Simulation summary

CdI2-type magnesium bromide [P3̄m1] was studied in LDA, where its volume per atom equals 25.0 Å3/atom. Within PET-OMAD-S+D3(BJ) (machine-learned potential), a sheet of BiSbTe₃ [R3m] (1-layer slab) is found to have an enthalpy of formation of -0.02 eV atom⁻¹. Within PBEsol, a neutral nitrogen-site vacancy in VTiCN [R3m] (simulation box of 28 atoms) is found to have a density of states within about 0.4 eV of the Fermi energy of 0.447 states/eV per atom. orthorhombic iridium monosilicide was studied in r²SCAN, where its density of states within about 0.2 eV of the Fermi energy equals 0.370 states/eV per atom. Within LDA, a neutral O vacancy (next to 6 Mg) in Mg2ZnO3 [P-3m1] (under +1.2% of biaxial strain in the (0001) plane ({111} on the underlying cubic axes), 24-atom cell, from the pure elements) is found to have an E_form of 7.43 eV. ordered CdTe₀.₂₅S₀.₇₅ [Pm3̄m] was studied in r²SCAN, where its volume per atom equals 22.5 Å3/atom. A (0001) slab of ilmenite-type zinc metastannate (film 9.4 angstroms in thickness) was studied in PBE+D3, where its theoretical min. direct gap equals 2.256 eV. In experiments on bulk ZnSnO3 (R-3), the band gap is 3.7 eV (powder, optical absorption). Mg₃LiAu₂ [P3̄m1] was studied in PBEsol, where its theoretical density equals 7.583 g cm⁻³, its mean NN distance equals 2.776 Å, its a-axis lattice constant equals 4.598 Å, its c-axis lattice parameter equals 5.667 Å, its mean separation ⟨d⟩ between gold and its 8 closest neighbors equals 2.814 Å and its mean separation ⟨d⟩ between lithium and its 8 closest neighbors equals 2.846 Å. ordered Mg₀.₅Cd₀.₅Al₁.₅Ga₀.₅O₄ [R3m] was studied in MACE-MPA-0+D3(BJ) (machine-learned potential), where its bulk modulus K equals 178 GPa. Within PBEsol, a (101) slab of L10 PdPt [P4/mmm] (film 6.8 angstroms in thickness) is found to have a density of states within about 0.2 eV of the Fermi energy of 2.170 states/eV per atom. The (001) surface of NaHg [Cmcm] (10.7 Å film) was studied in PBEsol (remark: doubtful: it includes the strain energy of another functional's geometry), where its surface energy σ equals 0.31 J m⁻². Within PBEsol, neutral antisite silicon on the germanium sublattice (site 3 of 5) in ordered Si₀.₅Ge₀.₅ [Cm] (simulation box of 30 atoms) is found to have an average nearest-neighbor outward relaxation at the defect site of -0.039 Å and a maximum atomic displacement in the host lattice of 0.041 Å.